Calculated properties

At the GW (G0W0 from PBE) level, Janus SnSSe (P3m1, no. 156) shows a calculated E_gap of 1.36 eV. As measured, SnSSe (alloy, P-3m1) has a band gap of 1.59 eV (nanostructure, diffuse reflectance).

According to DFT-PBEsol, MoCo2Si (Fm-3m, no. 225) (on the lattice of CrCo2Si) has a magnetic moment per atom of 0.35 μ_B/atom.

According to DFT-PBE, zinc blende gallium antimonide (remark: without LO-TO splitting) has a highest-frequency Γ mode without LO–TO splitting of 210 cm⁻¹. As measured, GaSb (F-43m) has a highest zone-centre phonon of 225.6 cm⁻¹ (zinc blende, Raman scattering).

According to DFT-PBE, SnZnTe2 (I4/mcm, no. 140) has an E_form of 0.07 eV per atom.